Simulation summary

DFT-r2SCAN gives a sheet of Bi2S3 (+2% biaxial strain in its plane) a hole mass (harmonic mean over directions) of 1.097 m_e, an energy relative to the unstrained cell of 6.559 meV/atom and a mean in-plane stress, positive in tension of 1.856 N/m. PBEsol+D3 predicts that Ga8Se5S3 in P3m1 (remark: doubtful: it includes the strain energy of another functional's geometry) has an energy of formation of -0.62 eV per atom. PBE+D3(BJ) predicts that HfZrS2Se2 in P3m1 has a volume of 23.0 Å³ per atom. DFT-PBE gives Sr2CoTeO6 in I4/m a net moment of 0.30 μB per atom. DFT-PBEsol predicts that MoNbN2 in P-6m2 has a lattice constant a of 2.932 Å, a lattice constant c of 5.445 Å, a density of 8.880 g/cm³, a mean distance to the nearest neighbour of 2.165 Å, a shortest distance from N to its first shell of neighbours of 2.157 Å and a longest distance from N to its first shell of neighbours of 2.188 Å. revTPSS predicts that Fe3NiN in Pm-3m (+1.5% uniaxial strain along [110]) has a density of states at the Fermi level of 0.803 states/eV per atom, a spin polarisation near the Fermi level of -65.17 % and a largest spin moment on one atom of 2.426 μB. DFT-PBEsol predicts that ScGa2AlO6 in R3 (-1.5% equibiaxial strain in (0001)) has a volume of 9.7 Å³ per atom. DFT (LDA) predicts that YTaO4 in P2/c has a density of 7.865 g/cm³, a mean distance to the nearest neighbour of 1.962 Å, a lattice constant a of 5.062 Å, a lattice constant b of 5.350 Å, a lattice constant c of 5.240 Å and a β of the conventional cell of 96.59 °. As measured, it has a = 5.11, c = 5.292 Å (XRD, on the paper's own axes). As measured, YTaO4 (M' monoclinic, P2/c) has a density of 7.55 g/cm³ (lightly doped phosphor). DFT (LDA) gives Ba2PbOsO6 in Fm-3m (under 3 GPa pressure) a net moment of 0.18 μB per atom. rVV10 gives PdSeS in Pca21 (+1.5% equibiaxial strain in (001)) an energy relative to the unstrained cell of 3.441 meV/atom and a mean in-plane stress, positive in tension of 1.676 GPa. DFT-PBEsol predicts that Na2Nb3S6 in R32 (uniaxial [0001] strain of +2%) (remark: doubtful) has a density of states within about 0.4 eV of the Fermi level of 0.304 states/eV per atom. DFT-r2SCAN predicts that Rb2PtI6 in Fm-3m (+3% equibiaxial strain in (001), other strain components zero) has a calculated smallest direct gap of 0.746 eV. As measured, unstrained Rb2PtI6 (Fm-3m) has a band gap of 1.33 eV (powder). DFT (LDA) gives CSi4 in R-3m an energy of formation of 0.30 eV per atom. PBEsol+U gives Ba2TiZrO6 in P4/mmm (uniaxial ε_[100] = +2%, ε_⊥ = 0) (remark: doubtful) a hole mass (harmonic mean over directions) of 1.323 m_e. GFN1-xTB (tight binding) gives wurtzite GaN in P63mc (+0.75% biaxial strain in the (0001) plane) a volume of 13.1 Å³ per atom. In experiments on unstrained GaN (P63mc), the volume is 11.52 Å³/atom (diffraction). DFT-PBEsol gives Fe5Co3 in C2/m (-2.4% biaxial strain in the (001) plane) (remark: doubtful) an energy relative to the unstrained cell of 17.44 meV/atom. PBE0 predicts that Al4PAs2Sb in Amm2 (remark: doubtful: it includes the strain energy of another functional's geometry) has an energy relative to the Pmm2 order of 15.24 meV/atom. r2SCAN+D3(BJ) gives Se in P3121 (-2.25% equibiaxial strain in (0001)) (remark: doubtful: it relaxed to a cell whose proportions differ from the given one's by over 8%) a volume of 26.0 Å³ per atom. In experiments on unstrained Se (P3221), the volume is 27.10 Å³/atom (diffraction). DFT-PBEsol predicts that RuPtAgAl in F-43m has a lattice constant a of 6.158 Å, a density of 12.26 g/cm³ and a mean distance to the nearest neighbour of 2.667 Å. DFT-PBE predicts that monoclinic NaOH in P21/m (remark: doubtful) has a lattice constant c of 5.977 Å and a mean distance to the nearest neighbour of 1.426 Å. DFT-PBEsol predicts that Al6As2PSb3 in Cm (+2.25% shear strain between [100] and [010]) has a calculated smallest direct gap of 0.301 eV. DFT-PBEsol gives rhombohedral Al4C3 in R-3m (+1.5% equibiaxial strain in (11-20)) a static permittivity of 18.0. DFT (LDA) predicts that VSe in P63/mmc has a net moment of 1.00 μB per atom. rigid-ion Morse (force field) predicts that MgZn3O4 in I-42m (+3% equibiaxial strain in (100)) has a volume of 11.8 Å³ per atom.